DFT results

Calculations on Cu2CdZnO4 [Pm] with MACE-MPA-0 (machine-learned potential) yield a cell volume per atom of 13.1 Å³ per atom.

With PBEsol, we obtain for Ca2FeH6 [Fm-3m, no. 225] a Poisson's ratio ν_H in the Hill approximation of 0.203, a longitudinal sound velocity v_l (polycrystalline) of 6.652 km s⁻¹, a transverse acoustic velocity v_T in polycrystalline form of 4.063 km s⁻¹ and a Debye characteristic temperature from elastic data of 636.9 K.

With rSCAN, we obtain for BaCuF4 [Cmc21, no. 36] (+3% biaxial strain in the (001) plane, other dimensions held) a net magnetization of 0.17 Bohr magnetons per atom.

With PBE, we obtain for AuAsSn2O6 [Pmm2, no. 25] (remark: doubtful: the gap is so narrow that the bands may be inverted) a reciprocal of the direction-averaged inverse hole effective mass of 1.883 m_0.

Calculations on Mn4Sn2O9F2 [C2/m, no. 12] with PBE+U yield a cell volume per atom of 11.9 Å³ per atom.

Calculations on ordered K0.5Na0.5HTe [Pm, no. 6] (+3.6% uniaxial strain along [010]) with WC yield a conduction-band effective mass of 0.30 m_0.

Calculations on ordered W0.25Mo0.75S2 [P-6m2, no. 187] with rVV10 yield a conduction-band effective mass of 0.68 m_0.

Calculations on h-BN (-0.75% uniaxial strain along [0001]) with non-SCC DFTB+LJ (tight binding) (remark: doubtful) yield a reciprocal of the direction-averaged inverse hole effective mass of 0.948 m_0.

Calculations on TiPtS4 [P2/m, no. 10] with PBE+D3(BJ) (remark: doubtful: the gap is so narrow that the bands may be inverted) yield a conduction-band effective mass of 0.41 m_0.

Calculations on cubic perovskite SrTiO3 with PBE yield an energy difference ΔE with respect to the P4mm phase of 1.28 meV per atom.

With HSE06, we obtain for La2NiZnO6 [R-3] (+3% uniaxial strain along [0001], other dimensions held) a theoretical E_g of 2.27 eV.

With r2SCAN, we obtain for NaFeO2 [C2/m, no. 12] (-2% biaxial strain in the (001) plane) a net magnetization of 0.00 Bohr magnetons per atom. Measurements on unstrained NaFeO2 (R-3m) find a saturation moment per atom of 1.25 μB (in a saturating field, pulsed-field magnetization to 25 T).

With rVV10, we obtain for ordered Sn0.25Ge0.75Se0.5Te0.5 [Pm, no. 6] a lowest Γ-point phonon frequency excluding acoustic modes (imaginary reported as negative) of 16.45 cm^-1.

Calculations on Co3SeSn2S [R3m] with PBEsol yield a cell volume per atom of 15.5 Å³ per atom.

With r2SCAN+SOC, we obtain for a sheet of TiSe2 a lowest Γ-point phonon frequency excluding acoustic modes (imaginary reported as negative) of 122.7 cm^-1.

Calculations on matlockite-type BaFCl [P4/nmm, no. 129] (+2.4% biaxial strain in the (001) plane) with PET-OMat-S (machine-learned potential) yield a cell volume per atom of 24.8 Å³ per atom. Experimentally, unstrained BaFCl (P4/nmm) has a volume of 23.25 Å³/atom (diffraction).